Computed values

BaAlGe in P-6m2, +2.25% biaxial strain in the (0001) plane, other dimensions held
functional: r²SCAN
calculated E_gap: 0.0 eV
measured: unstrained BaAlGe (P-6m2): band gap = 0 eV (a metal, no gap)